Calculated properties

Task: estimate the r2SCAN+rVV10 result for the (100) face of Nd3NSe3 (Pnma) (remark: 4f levels left out).
Answer: ionization energy 5.12 eV

Experimentally, NiAl2O4 (spinel, Fd-3m) has a density of 4.52 g/cm³ (X-ray density).
Q: What does r2SCAN+U+rVV10 give for NiAl2O4 (Imma)?
A: The density is 4.53 g/cm³ and the energy above competing phases is 20 meV/atom.

Task: estimate the r²SCAN result for V5Mn4Os (P4/mmm).
Answer: volume 13.3 Å³ per atom

Task: estimate the r²SCAN result for the (001) face of Sc3AlC4 (Immm).
Answer: surface energy 1.87 J/m²

Q: What does HSE give for GeF4 (I-43m)?
A: The theoretical band gap is 7.84 eV.

Q: What does r2SCAN+U give for a neutral missing Cr atom in LiCrSi2O6 (C2/c)?
A: The change of the net moment by a vacancy is 0.00 μB.

Experimentally, Na2Ti6O13 (C2/m) has a formation enthalpy of -6320 kJ/mol (powder, 298.15 K, hydrofluoric acid solution calorimetry).
Q: What does HSE give for Na2Ti6O13 (C2/m)?
A: The formation energy is -3.04 eV per atom.

Task: estimate the the study of adsorption in HSE06+D4 (starting from r2SCAN's structures) result for the (201) face of Ti16C5N3 (Cm) (remark: on one of two sides that nearly tie).
Answer: adsorption energy of H by HSE06+D4 -1.60 eV, adsorption energy of N by HSE06+D4 -4.45 eV and adsorption energy of H less that of N by HSE06+D4 2.86 eV

Task: estimate the r2SCAN with the RPA's correction result for a neutral missing N atom in Ca3SbN (Pm-3m).
Answer: energy of a vacancy of N with the RPA's correction 3.34 eV

Task: estimate the the study of a defect (r2SCAN, against HSE06's band edges) result for interstitial As in AgInS2 (Pna21).
Answer: defect's formation energy in mid-gap, under the growth that favours it 2.14 eV and interstitial's formation energy in mid-gap, from its element 2.14 eV

Q: What does r²SCAN give for Pt3SnBi5 (P2/m)?
A: The density is 12.30 g/cm³, the energy above competing phases is 13 meV/atom, the cohesive energy is 3.83 eV/atom and the states at Fermi level is 0.31 per eV per atom.

Task: estimate the r2SCAN+rVV10 result for Cs2GeCl6 (Fm-3m).
Answer: shear modulus 8 GPa and Young's modulus 21 GPa

Task: estimate the r²SCAN result for PuCu4Ga (Cmmm) (remark: the magnetic order is undecided).
Answer: largest atomic moment 4.89 μB, magnetisation 0.71 T, size of the spin polarisation at Fermi level 23 % and lead of parallel spins over the best other order 1 meV per magnetic atom

Q: What does RPA on RPBE's orbitals, for r2SCAN+rVV10's lowest face give for AlB2 (P6/mmm)?
A: The surface energy by the RPA is 1.18 J/m².

Q: What does r²SCAN give for the (11-23) face of La3YO6 (R-3)?
A: The surface energy is 1.03 J/m².

Task: estimate the r²SCAN result for Rh3Zn5 (Cmmm).
Answer: formation energy -0.43 eV per atom